Calculated properties

Ag3Au2Sc2Zn in P-4m2
functional: HSE06 hybrid DFT
calculated band gap: 0.00 eV

Al6As5Sb in P-4m2, at 1 GPa
functional: r2SCAN meta-GGA
average volume per atom: 23.6 A^3/atom

ordered ScTe0.5Se0.5 in P-6m2
functional: DFT (PBEsol)
Drude plasma energy ħω_p along the c axis: 3.242 eV
ρ0λ averaged over transport directions: 20.03 10⁻¹⁶ Ω m²
(ρλ)_ab: 22.89 10⁻¹⁶ Ω m²
out-of-plane (c-axis) ρλ product: 16.04 10⁻¹⁶ Ω m²
energy difference ΔE with respect to the P63/mmc phase: 77.07 meV per atom
VRH Poisson's ratio: 0.262

HfO2 in P42/nmc, ε_[001] = +3%, uniaxial
functional: r2SCAN meta-GGA
E_strain: 8.231 meV per atom
σ (uniaxial, tension positive): 7.990 GPa

SrReGe in P4/nmm
functional: DFT (PBEsol)
D_calc: 7.948 g/cm^3
mean nearest-neighbor separation: 2.734 Å
lattice parameter a: 3.911 Å
mean distance between the rhenium site and the 4 closest atoms: 2.559 Å

Mo in Im-3m, +0.8% biaxial strain in the (110) plane
functional: r2SCAN+D3(BJ)
average volume per atom: 15.6 A^3/atom
lab value: unstrained Mo (Im-3m): volume = 15.57 Å³/atom (diffraction)

Ag5FH4 in R-3m
functional: AM05
remark: doubtful: it includes the strain energy of another functional's geometry
formation enthalpy: 0.03 eV per atom

GaAl2P3 in Imm2
functional: PET-OMat-S+D3(BJ) (machine-learned potential)
average volume per atom: 20.2 A^3/atom

AlMoTaTi3 in I4/mmm
functional: r2SCAN meta-GGA
average volume per atom: 16.5 A^3/atom

AlLi2S3SeY in Pm
functional: evGW0@r2SCAN
calculated Eg (direct): 3.236 eV

Al2NP in P3m1, at 1.5 GPa
functional: MACE-MPA-0 (machine-learned potential)
average volume per atom: 15.0 A^3/atom

BaO3Sb in P-1
functional: SevenNet-l3i5 (machine-learned potential)
bulk modulus B: 117 GPa